Q: What does r²SCAN give for Pb2Zn2SeTe3 [P-4m2] (at 6 GPa)?
A: The lattice constant a is 4.087 Å, the lattice constant c is 14.45 Å, the density is 6.928 g/cm³, the mean distance to the nearest neighbour is 2.670 Å, the shortest distance from Te to its first shell of neighbours is 2.554 Å and the longest distance from Te to its first shell of neighbours is 2.997 Å.

Task: estimate the r2SCAN+rVV10 result for trigonal NbWMoS6 [P3m1].
Answer: lattice constant a 3.228 Å, lattice constant c 18.36 Å, density 5.660 g/cm³ and mean distance to the nearest neighbour 2.428 Å

Q: What does r²SCAN give for monoclinic Ni3Cu2Al [C2/m]?
A: The lattice constant a is 6.840 Å, the lattice constant b is 3.999 Å, the lattice constant c is 4.872 Å, the density is 8.230 g/cm³, the mean distance to the nearest neighbour is 2.426 Å and the β of the conventional cell is 91.03 °.

Task: estimate the r²SCAN result for YScN2 [C2/m] (-4.5% uniaxial strain along [010]).
Answer: lattice constant a 5.824 Å, lattice constant b 9.568 Å, lattice constant c 5.808 Å, density 5.275 g/cm³, mean distance to the nearest neighbour 2.284 Å and shortest distance from Y to its first shell of neighbours 2.307 Å

Q: What does r²SCAN give for hexagonal MoIr3 [P6_3/mmc] ((0001)-plane biaxial strain: -1.5%)?
A: The lattice constant a is 5.430 Å, the lattice constant c is 4.437 Å, the density is 19.72 g/cm³, the mean distance to the nearest neighbour is 2.711 Å, the shortest distance from Mo to its first shell of neighbours is 2.715 Å and the longest distance from Mo to its first shell of neighbours is 2.718 Å.
In experiments on unstrained MoIr3 (P63/mmc), a = 5.487, c = 4.385 Å (polycrystal, X-ray powder diffraction).

Task: estimate the r²SCAN result for cubic In2Ge2S7 [Fd-3m] (under 4 GPa).
Answer: lattice constant a 12.00 Å, density 4.609 g/cm³, mean distance to the nearest neighbour 2.419 Å, shortest distance from In to its first shell of neighbours 2.598 Å, longest distance from In to its first shell of neighbours 2.904 Å and change in volume -4.190 %

Task: estimate the r²SCAN result for orthorhombic Nb5Sn [Cmmm].
Answer: lattice constant a 4.622 Å, lattice constant b 13.81 Å, lattice constant c 3.482 Å, density 8.717 g/cm³ and mean distance to the nearest neighbour 2.846 Å

Q: What does HSE06+D3 give for skippenite (Bi2Se2Te)?
A: The lattice constant a is 4.222 Å, the lattice constant c is 30.06 Å, the density is 7.555 g/cm³, the mean distance to the nearest neighbour is 2.928 Å, the shortest distance from Bi to its first shell of neighbours is 2.854 Å and the longest distance from Bi to its first shell of neighbours is 3.225 Å.
Experiment gives it a = 4.183, c = 29.12 Å (skippenite) and a density of 7.94 g/cm³ (skippenite, calculated from X-ray cell).

Q: What does r²SCAN give for orthorhombic Rh2GeAs [Pmc2_1]?
A: The lattice constant a is 3.577 Å, the lattice constant b is 6.172 Å, the lattice constant c is 5.555 Å, the density is 9.569 g/cm³ and the mean distance to the nearest neighbour is 2.441 Å.

Task: estimate the r²SCAN result for Zn2In2As2SeS [Pm].
Answer: lattice constant a 8.253 Å, lattice constant b 4.154 Å, lattice constant c 11.69 Å, density 5.150 g/cm³, mean distance to the nearest neighbour 2.479 Å and β of the conventional cell 90.57 °

Task: estimate the rVV10 result for triclinic C46H26Br6N8O12 [P-1] (under 3 GPa).
Answer: lattice constant a 9.802 Å, lattice constant b 9.261 Å, lattice constant c 11.79 Å, density 2.329 g/cm³, mean distance to the nearest neighbour 1.222 Å and shortest distance from N to its first shell of neighbours 1.068 Å

Q: What does HSE06 give for rhombohedral Rb2ZrI3Br3 [R-3m]?
A: The lattice constant a is 8.134 Å, the lattice constant c is 39.12 Å, the density is 3.923 g/cm³, the mean distance to the nearest neighbour is 2.991 Å, the shortest distance from Rb to its first shell of neighbours is 3.788 Å and the longest distance from Rb to its first shell of neighbours is 4.918 Å.

Task: estimate the r²SCAN result for Nb4CoPt3Al4 [Pm] (-0.8% uniaxial strain along [010]).
Answer: lattice constant a 6.606 Å, lattice constant b 3.738 Å, lattice constant c 7.500 Å, density 10.08 g/cm³, mean distance to the nearest neighbour 2.511 Å and shortest distance from Pt to its first shell of neighbours 2.409 Å

Task: estimate the r²SCAN result for tetragonal Al4GaN4As [I-4m2] (+1.5% [001] uniaxial strain).
Answer: lattice constant a 3.251 Å, lattice constant c 23.73 Å, density 4.086 g/cm³, mean distance to the nearest neighbour 1.972 Å, shortest distance from As to its first shell of neighbours 2.362 Å and longest distance from As to its first shell of neighbours 2.362 Å

Q: What does PBEsol give for trigonal Rh2Pt7 [P-31m]?
A: The lattice constant a is 4.766 Å, the lattice constant c is 6.724 Å, the density is 19.72 g/cm³ and the mean distance to the nearest neighbour is 2.728 Å.

Q: What does HSE06+D3 give for gamma-nitrogen (N) (remark: doubtful: two programs disagree under rVV10)?
A: The lattice constant a is 3.981 Å, the shortest distance from N to its first shell of neighbours is 1.102 Å and the longest distance from N to its first shell of neighbours is 1.102 Å.

Q: What does PBEsol give for orthorhombic Mn3Fe3PdNi [Cmcm] (under 3 GPa)?
A: The lattice constant a is 7.991 Å, the lattice constant b is 8.042 Å, the lattice constant c is 5.810 Å, the density is 8.849 g/cm³, the mean distance to the nearest neighbour is 2.444 Å and the shortest distance from Ni to its first shell of neighbours is 2.412 Å.

Q: What does r²SCAN give for tetragonal Au4MnTe4 [I-42m]?
A: The lattice constant a is 6.219 Å, the lattice constant c is 12.83 Å, the density is 9.056 g/cm³ and the mean distance to the nearest neighbour is 2.685 Å.

Q: What does HSE06 give for Cd3Zn4SSe6 [Cm] (+1.5% uniaxial strain along [010])?
A: The lattice constant a is 13.72 Å, the lattice constant b is 4.175 Å, the lattice constant c is 12.33 Å, the density is 5.217 g/cm³, the mean distance to the nearest neighbour is 2.488 Å and the shortest distance from Se to its first shell of neighbours is 2.456 Å.

Q: What does r²SCAN give for cubic LaOs4As12 [Im-3]?
A: The lattice constant a is 8.578 Å, the density is 9.464 g/cm³, the mean distance to the nearest neighbour is 2.508 Å, the shortest distance from La to its first shell of neighbours is 3.255 Å and the longest distance from La to its first shell of neighbours is 3.255 Å.
In the lab, it shows a = 8.544 Å (filled skutterudite).

Task: estimate the r²SCAN result for monoclinic ordered Mg0.5Zn0.5SnP2O8 [C2/m] ((001)-plane biaxial strain: +1.5%).
Answer: lattice constant a 15.34 Å, lattice constant b 5.354 Å, lattice constant c 7.870 Å, density 4.173 g/cm³, mean distance to the nearest neighbour 1.605 Å and shortest distance from O to its first shell of neighbours 1.486 Å

Task: estimate the r2SCAN+D3(BJ) result for monoclinic C10H10Cl4N2Pt [C2/m] (under 3 GPa).
Answer: lattice constant a 9.588 Å, lattice constant b 11.38 Å, lattice constant c 6.612 Å, density 2.971 g/cm³, mean distance to the nearest neighbour 1.319 Å and shortest distance from C to its first shell of neighbours 1.075 Å
Measurements on C10H10Cl4N2Pt (C2/m) find b = 11.695 Å (single crystal, 173 K, single-crystal X-ray diffraction, on the paper's own axes).

Task: estimate the HSE06 result for 87R-SiC [R3m] (-1.2% biaxial strain in the (11-20) plane).
Answer: lattice constant a 3.049 Å, lattice constant c 216.0 Å, density 3.303 g/cm³, mean distance to the nearest neighbour 1.866 Å, shortest distance from C to its first shell of neighbours 1.865 Å and longest distance from C to its first shell of neighbours 1.876 Å
In experiments on unstrained SiC (87R, R3m), a = 3.073, c = 218.657 Å (hexagonal axes). In experiments on unstrained SiC (hexagonal, P63mc), the density is 3.2 g/cm³ (300 K).

Q: What does rVV10 give for triclinic C13H12N2O2 [P-1] (under 2 GPa)?
A: The lattice constant a is 6.129 Å, the lattice constant b is 8.237 Å, the lattice constant c is 10.63 Å, the density is 1.603 g/cm³, the mean distance to the nearest neighbour is 1.157 Å and the shortest distance from H to its first shell of neighbours is 1.086 Å.
Experiment gives C13H12N2O2 (P-1) a = 6.737, b = 9.515, c = 10.495 Å (single crystal, 298 K, single-crystal X-ray diffraction, on the paper's own axes).

Task: estimate the r²SCAN result for tetragonal AgCuPS4 [I-4] ((001)-plane biaxial strain: -1.5%).
Answer: lattice constant a 5.832 Å, lattice constant c 8.804 Å, density 3.667 g/cm³, mean distance to the nearest neighbour 2.142 Å, shortest distance from P to its first shell of neighbours 2.045 Å and longest distance from P to its first shell of neighbours 2.045 Å

Task: estimate the PBEsol result for cubic Fe2MnPd [Fm-3m] (remark: doubtful).
Answer: lattice constant a 5.828 Å, mean distance to the nearest neighbour 2.524 Å, shortest distance from Pd to its first shell of neighbours 2.524 Å and longest distance from Pd to its first shell of neighbours 2.524 Å

Task: estimate the r²SCAN result for rhombohedral ordered GaAs0.4Sb0.6 [R3m] ((0001)-plane biaxial strain: -0.75%).
Answer: lattice constant a 4.180 Å, lattice constant c 51.76 Å, density 5.493 g/cm³, mean distance to the nearest neighbour 2.526 Å, shortest distance from Sb to its first shell of neighbours 2.596 Å and longest distance from Sb to its first shell of neighbours 2.658 Å

Q: What does r²SCAN give for Au4Cu3In [I4/mmm]?
A: The lattice constant a is 4.152 Å, the lattice constant c is 14.62 Å, the density is 14.40 g/cm³, the mean distance to the nearest neighbour is 2.720 Å, the shortest distance from In to its first shell of neighbours is 2.851 Å and the longest distance from In to its first shell of neighbours is 2.936 Å.

Q: What does HSE06 give for tetragonal Zr4Pd4In2BiSb [I-4] ((001)-plane biaxial strain: +1%)?
A: The lattice constant a is 6.423 Å, the lattice constant c is 12.66 Å, the density is 8.592 g/cm³, the mean distance to the nearest neighbour is 2.743 Å, the shortest distance from Bi to its first shell of neighbours is 2.788 Å and the longest distance from Bi to its first shell of neighbours is 2.788 Å.

Task: estimate the r2SCAN+D3(BJ) result for monoclinic CuInI4 [C2/m] (under 4 GPa).
Answer: lattice constant a 12.97 Å, lattice constant b 4.008 Å, lattice constant c 6.886 Å, density 6.469 g/cm³, mean distance to the nearest neighbour 2.803 Å and shortest distance from Cu to its first shell of neighbours 2.793 Å

Q: What does HSE06+D3 give for tetragonal O [P4_2/mnm] (under 4.5 GPa) (remark: doubtful: two programs disagree under rVV10)?
A: The lattice constant a is 4.095 Å, the mean distance to the nearest neighbour is 1.206 Å, the shortest distance from O to its first shell of neighbours is 1.206 Å, the longest distance from O to its first shell of neighbours is 1.206 Å and the change in volume is -30.26 %.

Task: estimate the r²SCAN result for orthorhombic Mn5Co [Pmmm].
Answer: lattice constant a 2.411 Å, lattice constant b 3.859 Å, lattice constant c 6.705 Å, density 8.883 g/cm³ and mean distance to the nearest neighbour 2.289 Å